Simulation summary

With r2SCAN meta-GGA, we obtain for AuZn in P-6m2 a lowest optical phonon at the zone centre (negative if imaginary) of 139.5 cm⁻¹. Experiment gives unstrained NiTiO3 (R-3) a highest zone-centre phonon of 705 cm⁻¹ (powder, Raman spectroscopy). With DFT (PBEsol), we obtain for ilmenite NiTiO3 in R-3 (-1.5% uniaxial strain along [0001]) (remark: not the ground state; without LO-TO splitting) a highest zone-center phonon frequency of 661 cm-1. Calculations on Sc4MoAl3 in I4/mmm with OFR2 yield a volume of 19 Å³/atom. Calculations on Cs2SrCdCl6 in Fm-3m with HSE06 hybrid DFT yield a calculated smallest direct gap of 5.562 eV, a shear modulus (Hill average) of 11.53 GPa, a Young's modulus (Hill average) of 30.22 GPa, an elastic constant C11 of 50.48 GPa, an elastic constant C12 of 14.55 GPa and an elastic constant C44 of 8.51 GPa. With DFT (PBEsol), we obtain for Rb2SBr6 in Fm-3m a mean electron effective mass of 0.32 m_e. Calculations on Na2GeN2 in #139 with PET-OMat-S (machine-learned potential) yield a bulk modulus of 37 GPa. With r2SCAN meta-GGA, we obtain for ordered Cd0.5Hg0.5Se in #122 an elastic constant C33 of 61.78 GPa, an elastic constant C44 of 21.49 GPa, a Poisson's ratio (Hill average) of 0.371, a longitudinal speed of sound in a polycrystal of 3.241 km/s, a transverse speed of sound in a polycrystal of 1.467 km/s and an elastic Debye temperature of 159.7 K. With DFT (PBEsol), we obtain for YLu2TaO7 in #63 a volume of 13 Å³/atom. With HSE06 hybrid DFT, we obtain for hexagonal close-packed Re a density of states within about 0.4 eV of the Fermi level of 0.644 states/eV per atom. With DFT (PBEsol), we obtain for InB6P7 in #44 (remark: without LO-TO splitting) a highest zone-center phonon frequency of 785 cm-1. With DFT (PBEsol), we obtain for MgSiF6 in #225 a formation energy of -3.4 eV/atom. Calculations on VInO3 in R-3 with HSE06 hybrid DFT yield a volume of 11 Å³/atom. Calculations on MgZn2Te3 in P3m1 with HSE06 hybrid DFT yield a calculated band gap of 2.2 eV. Calculations on InGa2P3 in P3m1 (-1.6% biaxial strain in the (0001) plane) with DFT-LDA yield a volume of 21 Å³/atom. With r2SCAN meta-GGA, we obtain for InAl3N4 in Pm (-1% biaxial strain in the (010) plane) an energy relative to the unstrained cell of 2.983 meV/atom and a mean in-plane stress, positive in tension of -3.922 GPa. With AM05, we obtain for MgNiO2 in Pmmm (-3% uniaxial strain along [001]) a largest spin moment on one atom of 1.159 μB, an energy relative to the unstrained cell of 9.207 meV/atom and a uniaxial stress, positive in tension of -11.10 GPa.